1. Bi1 O6 Pb2 Ta1 (P4/mmm): MACE-MPA-0 (machine-learned potential) (remark: without LO-TO splitting) top zone-centre optical mode 759 cm^-1
2. w-BN (P63mc), -3% biaxial strain in the (0001) plane: PBE0@PBE calculated min. direct gap 10.28 eV [experiment: BN (hexagonal (layered), P63/mmc): smallest direct gap = 6.42 eV (film, 300 K, photocurrent excitation spectroscopy)]